Task: estimate the r2SCAN meta-GGA result for Pt₄Al₃GaGe₄ in No. 215.
Answer: atomic volume 17.5 A^3/atom

Task: estimate the MACE-MPA-0 (machine-learned potential) result for MgAu2O4 in I41/a.
Answer: atomic volume 12.5 A^3/atom

Q: What does r2SCAN meta-GGA give for hexagonal Li3P in P63/mmc (at 12 GPa)?
A: The atomic volume is 11.9 A^3/atom.
Experimentally, Li3P (P63/mmc) at ambient pressure has a volume of 14.63 Å³/atom (167 K, diffraction).

Task: estimate the r2SCAN meta-GGA result for LiZrNO in No. 59.
Answer: atomic volume 10.9 A^3/atom